Band gap, by material and method

KPb2Cl5 (P21/c). Experiment gives 4.79 eV (monoclinic). Calculations give 5.00 eV with B3LYP, on the r2SCAN+rVV10 structure, 3.44 eV with LDA, 4.59 eV with HSE06, 3.75 eV with BEEF-vdW, 4.09 eV with r²SCAN, 4.79 eV with B3LYP, 4.26 eV with LAK and 3.63 eV with RPBE.

spinel CuCr2Se4. Experiment gives 0 eV (spinel, metallic, no gap). Calculations give 0.00 eV with r2SCAN+rVV10, 0.00 eV with r²SCAN, 0.00 eV with PBE, 0.00 eV with LDA, 0.00 eV with WC, 0.00 eV with HSE06, 0.00 eV with SCAN and 0.00 eV with PBEsol.

alpha-WB. Experiment gives 0 eV (a metal, no gap). Calculations give 0.00 eV with r²SCAN, 0.00 eV with vdW-DF, 0.00 eV with r2SCAN+rVV10, 0.00 eV with LDA, 0.00 eV with PBEsol, 0.00 eV with HSE06, 0.00 eV with WC and 0.00 eV with PBE.

rhombohedral GeTe. In the lab it is 0.8 eV (optical gap, crystalline, approximate absorption edge, probably Burstein-shifted above the true gap). Calculations give 0.45 eV with GW (G₀W₀@PBE), 0.55 eV with PBE, 0.58 eV with r²SCAN, 0.45 eV with GW (G₀W₀@PBEsol), 0.38 eV with LDA, 0.75 eV with HSE06, 0.68 eV with mBJ and 1.23 eV with PBE0.

1144-type CsCaFe4As4. In the lab it is 0 eV (1144, a metal, no gap). Calculations give 0.00 eV with r²SCAN.

graphite (C) (P63/mmc). In the lab it is 0.0 eV (graphite, 0 K). Calculations give 0.00 eV with MS2, 0.00 eV with r2SCAN+rVV10, 0.00 eV with SCAN, 0.00 eV with SCC-DFTB+LJ (tight binding), 0.00 eV with HSE06, 0.00 eV with PBEsol, 0.00 eV with LDA and 0.00 eV with r2SCAN+D3.

B1 PbSe. Experiment gives 0.26 eV (rocksalt, direct), 0.27 eV (powder, diffuse reflectance) and 0.28 eV (cubic). Calculations give 0.43 eV with PBE, 0.44 eV with GW (G₀W₀@LDA), 0.17 eV with PBEsol, 1.35 eV with PBE0, 0.66 eV with r²SCAN, 0.75 eV with HSE06, 0.94 eV with GW (G₀W₀@HSE06) and 0.70 eV with GW (G₀W₀@PBEsol).

cubic Laves phase HfV2. Experiment gives 0 eV (C15 Laves (MgCu2 type), a metal, no gap). Calculations give 0.00 eV with TPSS, 0.00 eV with WC, 0.00 eV with rMS-RPBEl, 0.00 eV with PBE, 0.00 eV with PBEsol, 0.00 eV with HSE06, 0.00 eV with rSCAN and 0.00 eV with r2SCAN+rVV10.